Simulation summary

Sc2FeRh4AlB2 (No. 26)
functional: r²SCAN
formation energy from the elements: -0.8 eV/atom

Al5As4P (No. 82)
functional: r2SCAN+rVV10
formation energy from the elements: -0.6 eV/atom

Sc2GeSe5 (No. 12)
functional: r2SCAN+rVV10
formation energy from the elements: -1.3 eV/atom

Ca2Fe3RuSi4 (No. 1)
functional: r²SCAN
formation energy from the elements: -0.5 eV/atom

Ag2TeO2 (P21/c)
functional: r2SCAN+rVV10
formation energy from the elements: -0.6 eV/atom

CoTi2Se4 (No. 12)
functional: PBEsol
formation energy from the elements: -1.0 eV/atom

In2SiO3 (No. 62)
functional: r²SCAN
formation energy from the elements: -2.0 eV/atom

FeGeSi (No. 129)
functional: r²SCAN
formation energy from the elements: 0.0 eV/atom

Ni2Al6O11 (No. 2)
functional: r2SCAN+U
formation energy from the elements: -2.9 eV/atom

Ti3Mn4Ru2Ge3 (No. 139)
functional: r²SCAN
formation energy from the elements: -0.4 eV/atom

ZnFeAl2Te6 (No. 2)
functional: r2SCAN+rVV10
formation energy from the elements: -0.4 eV/atom

Zn2Al2O5 (No. 115)
functional: r²SCAN
formation energy from the elements: -2.5 eV/atom

TiSn3 (No. 64), no spin
functional: r²SCAN
formation energy from the elements: 0.0 eV/atom

C14H6N6Se (P21)
functional: r2SCAN+D4
formation energy from the elements: 0.2 eV/atom

Eu3Dy2Si3 (No. 12)
functional: r²SCAN
formation energy from the elements: -0.7 eV/atom

GaB (C2/m)
functional: r²SCAN
formation energy from the elements: 0.2 eV/atom

rock-salt ScAs (Fm-3m), no spin
functional: r²SCAN
formation energy from the elements: -1.6 eV/atom
experiment: ScAs (Fm-3m): formation enthalpy = -268 kJ/mol (298 K, thermochemical tables)

Cu2HgSn2O4 (No. 6)
functional: r2SCAN+rVV10
formation energy from the elements: -1.2 eV/atom

LaNiO2 (No. 12)
functional: r2SCAN+U
formation energy from the elements: -2.4 eV/atom

ZrMoSi (Pnma)
functional: r²SCAN
formation energy from the elements: -0.8 eV/atom

Cr2SnTe5 (P21/m)
functional: r2SCAN+rVV10
formation energy from the elements: -0.3 eV/atom

Sr2MnO3 (No. 62)
functional: r²SCAN
formation energy from the elements: -2.6 eV/atom

Ti4NbAl (No. 65)
functional: r²SCAN
formation energy from the elements: -0.2 eV/atom

BaSrIn2Se5 (No. 36)
functional: r²SCAN
formation energy from the elements: -1.4 eV/atom